According to HSE06@PBE, AlInMgO$_4$ (No. 74) has a theoretical direct gap E$_g$,dir of 4.079 eV.
At the DFT (PBE) level, Ni$_2$PAs (No. 38) (ordered Amm2 structure with 50% unlike-atom pairs) shows a volume of 13.7 Å³ per atom.
At the PET-OMAD-S+D3(BJ) (machine-learned potential) level, VAlSe$_4$ (No. 82) (under biaxial strain of +2.4% in the (001) plane, other dimensions fixed) shows an energy relative to the unstrained structure of 4.531 meV/atom and a mean biaxial stress (tension positive) of 1.179 GPa.
According to r2SCAN meta-GGA, CoRu (No. 156) ((0001) in-plane biaxial strain of -1%) (remark: doubtful) has an energy relative to the unstrained structure of 4.485 meV/atom and a mean biaxial stress (tension positive) of -5.747 GPa.
As measured, unstrained Na3Sb (α, P63/mmc) has a band gap of 1.1 eV. At the HSE06 hybrid DFT level, hexagonal trisodium antimonide (No. 194) ((0001) in-plane biaxial strain of +1.5%) shows a theoretical direct gap E$_g$,dir of 1.000 eV.
According to PET-MAD-S 1.6 (machine-learned potential), In3GaPSb3 (Amm2) has a Debye temperature from elastic wave velocities of 220.5 K.
At the DFT-LDA level, h-boron nitride (No. 194) ((0001) in-plane biaxial strain of -1.5%) shows an energy relative to the unstrained structure of 14.71 meV/atom and a mean biaxial stress (tension positive) of -18.34 GPa.
At the revPBE level, SiGe (No. 194) shows a N(E) within ~0.2 eV of E$_F$ of 0.361 states/eV per atom and a mean magnitude of the group velocity on the Fermi surface of 11.22 10⁵ m/s.
At the GFN1-xTB (tight binding) level, Ga$_2$PAs (No. 156) (constrained to the Al$_2$PAs lattice) shows a bulk elastic modulus of 92 GPa.
At the AM05 level, AlGa$_3$NAs$_3$ (No. 8) shows a volume of 19.7 Å³ per atom.
According to DFT (PBE), Ti$_2$ZrHfSe$_8$ (No. 25) ((001) in-plane biaxial strain of -2%) (remark: doubtful: the average over energy may be far from the value at the Fermi level itself, and can even change the other way) has a N(E) within ~0.4 eV of E$_F$ of 0.349 states/eV per atom.
When BaVS3 (P63/mmc) is measured, the volume is 21.97 Å³/atom (diffraction). According to PET-OMat-S (machine-learned potential), barium vanadium trisulfide (No. 194) has a volume of 22.4 Å³ per atom.